First-principles data

Task: estimate the PBEsol result for monoclinic FeCoC (iron cobalt carbide) (P2/m, no. 10) ((1+1) SL).
Answer: mass density 7.882 g/cm3, average distance from each atom to its closest neighbor 1.884 Å, unit-cell edge length a 4.299 Å, unit-cell parameter b 2.827 Å, unit-cell edge length c 4.396 Å and lattice angle β of the conventional cell 90.70 degrees

Q: What does HSE06 give for triclinic Ba$_2$La$_2$Cu$_2$Se$_3$S$_3$ (P$\bar{1}$, no. 2) ((2+2) SL)?
A: The calculated bandgap is 1.76 eV.

When WSe2 (P63/mmc) is measured, the volume is 20.26 Å³/atom (diffraction).
Task: estimate the rev-vdW-DF2 result for WSe2 (R-3m).
Answer: cell volume per atom 20.1 Å³ per atom

Q: What does r²SCAN give for tetragonal intermetallic BaMg$_2$AuCd (I4mm, no. 107)?
A: The mean density of states in a window of roughly ±0.4 eV centred on E$_F$ is 0.618 states/eV per atom.

Task: estimate the r2SCAN+rVV10 result for Ta2NiRh (Pmm2) (3 + 3 superlattice).
Answer: ΔE$_f$ -0.29 eV/atom

Q: What does PBEsol give for Fe3Co2Ir2Cu (P4mm) (1 + 1 superlattice)?
A: The spin polarization ratio near the Fermi energy is -6.75 % and the largest local spin magnetic moment μ$_{spin}$ is 2.796 μ_B.

Task: estimate the HSE06 result for tetragonal intermetallic LaCePt$_8$ (P4/mmm, no. 123) ((1+1) SL).
Answer: ΔE$_f$ -0.65 eV/atom

Task: estimate the HSEsol result for hexagonal intermetallic Ti$_2$MgZnGa$_2$ (P$\bar{6}$m2, no. 187) ((1+1) SL).
Answer: mean density of states in a window of roughly ±0.4 eV centred on E$_F$ 0.324 states/eV per atom